With PET-OMat-S+D3(BJ) (machine-learned potential), we obtain for AlGa<sub>2</sub>In<sub>3</sub>P<sub>6</sub> (P3m1, no. 156) (remark: without LO-TO splitting) a maximum zone-center phonon frequency (no LO-TO splitting) of 439 cm-1.
With DFT-HSE06, we obtain for ordered Cd<sub>0.75</sub>Zn<sub>0.25</sub>O (C2/m, no. 12) a computed direct gap E<sub>g</sub>,dir of 1.017 eV. Experimentally, Cd0.75Zn0.25O (alloy, Fm-3m) has an optical gap of 2.8 eV.
With DFT-PBEsol, we obtain for wurtzite gallium(III) nitride a bulk modulus B<sub>0</sub> of 189 GPa. In experiments on it, the bulk modulus is 210 GPa (wurtzite, 300 K, adiabatic, from the measured elastic constants).
With DFT-PBEsol, we obtain for ordered Mg<sub>0.25</sub>Zn<sub>0.75</sub>O (Pmm2, no. 25) ((001) in-plane biaxial strain of -2%) (remark: doubtful) a static relative permittivity of 8.7.
With DFT (LDA), we obtain for InSc<sub>5</sub>N<sub>6</sub> (C2/m, no. 12) a computed band gap of 0.55 eV.
Calculations on AlFe<sub>3</sub>O<sub>6</sub> (R3, no. 146) (under uniaxial strain of +1.6% in the [0001] direction) with DFT-PBE yield an average volume per atom of 9.9 Å³ per atom.
Calculations on VNbO<sub>5</sub> (Cm, no. 8) ((001) in-plane biaxial strain of +0.8%) with DFT-PBEsol yield an a-axis length of 12.40 angstrom, a b of 3.730 angstrom, a c of 3.952 angstrom, a ρ of 4.068 g/cm^3, an average distance from each atom to its closest neighbor of 1.775 angstrom and a smallest first-neighbour distance of niobium of 1.790 angstrom.
Calculations on Sc<sub>2</sub>Se<sub>2</sub>Te (R-3m, no. 166) with DFT (LDA) yield an electron effective mass of 0.74 mₑ.
With HSEsol, we obtain for a nanosheet of ordered GaSe<sub>0.75</sub>S<sub>0.25</sub> (under an in-plane biaxial strain of +0.5%) an electron affinity of 3.55 eV.
With DFT-PBEsol, we obtain for ZrHfSrBaO<sub>6</sub> (R-3m, no. 166) (under uniaxial strain of -2% in the [1-100] direction) a m<sub>h</sub>* (harmonic average over directions) of 1.181 mₑ, a strain energy of 4.436 meV/atom and a stress along the uniaxial loading direction (positive for tension) of -4.949 GPa.
Calculations on Pd<sub>7</sub>Ge<sub>2</sub>Si<sub>2</sub> (P3m1, no. 156) with SevenNet-l3i5 (machine-learned potential) (remark: without LO-TO splitting) yield a maximum zone-center phonon frequency (no LO-TO splitting) of 324 cm-1.
With DFT (LDA), we obtain for HfZr4O10 (I4/m) an electron effective mass of 0.81 mₑ.
Calculations on ordered GaP<sub>0.25</sub>As<sub>0.75</sub> (P-43m, no. 215) with DFT-r2SCAN yield an average volume per atom of 22.1 Å³ per atom.
With rev-vdW-DF2, we obtain for SnNiCuAu (Pmn2<sub>1</sub>, no. 31) a formation energy of -0.07 eV per atom.
With DFT-PBEsol, we obtain for AlInMgO<sub>4</sub> (R3m, no. 160) a lowest zone-center optical phonon frequency (negative if imaginary) of 118.1 cm-1, an average ε<sub>∞</sub> of 3.642, a n<sub>∞</sub> (orientational average) of 1.908 and a signed birefringence (n<sub>ε</sub> − n<sub>ω</sub>) of -0.092.
With revPBE, we obtain for AlCdS<sub>2</sub>F (P4/mmm, no. 123) (in the PbAlS<sub>2</sub>F lattice) a density of states N(E) averaged over approximately E<sub>F</sub> ± 0.2 eV of 0.165 states/eV per atom.
Calculations on Mg3ZnO4 (Cmmm) (+2.4% biaxial strain in the (001) plane, other dimensions held) with AM05 yield a computed direct gap E<sub>g</sub>,dir of 2.982 eV.
Calculations on InScO<sub>3</sub> (R3c, no. 161) with MACE-MPA-0 (machine-learned potential) yield a modulus of rigidity (Hill average) of 71.37 GPa, a Hill Young's modulus E<sub>H</sub> of 186.7 GPa, an elastic constant C<sub>11</sub> of 274.4 GPa, an elastic constant C<sub>12</sub> of 134.2 GPa, an elastic constant C<sub>13</sub> of 103.9 GPa and an elastic constant C<sub>33</sub> of 234.2 GPa.
Calculations on Fe<sub>2</sub>Ni (I4/mmm, no. 139) with PET-OMat-S (machine-learned potential) yield a bulk modulus B<sub>0</sub> of 162 GPa. Experimentally, Fe2Ni (alloy, Fm-3m) has a bulk modulus of 101.6 GPa (298 K, adiabatic).
Calculations on PtK<sub>2</sub>C<sub>2</sub> (P-3m1, no. 164) (sheared by +3.6% between the [11-20] and [1-100] axes) with SCAN yield a strain energy of 1.062 meV/atom and a shear component of the stress tensor of 0.429 GPa.
Calculations on TiZr<sub>2</sub>Hf<sub>2</sub>N<sub>5</sub> (Immm, no. 71) ((010) in-plane biaxial strain of -2%) with DFT-r2SCAN yield an average volume per atom of 11.1 Å³ per atom.
Calculations on RuSi<sub>2</sub> (Fm-3m, no. 225) with rSCAN yield an average volume per atom of 15.0 Å³ per atom.
Calculations on Li2AgF4 (Cmmm) with DFT-r2SCAN (remark: doubtful: the average over energy may be far from the value at the Fermi level itself, and can even change the other way) yield a density of states N(E) averaged over approximately E<sub>F</sub> ± 0.2 eV of 0.669 states/eV per atom.
Calculations on ZrN (P63/mmc) (-2% uniaxial strain along [1-100]) with DFT-PBE yield an average volume per atom of 12.0 Å³ per atom. When unstrained ZrN (Fm-3m) is measured, the volume is 11.99 Å³/atom (diffraction).